DFT results

Experiment gives LiH (Fm-3m) a highest zone-centre phonon of 592.4 cm⁻¹. Calculations on lithium hydride in P6₃/mmc with DFT (PBEsol) (remark: doubtful; without LO-TO splitting) yield an ω_max(Γ) of 1000 cm⁻¹.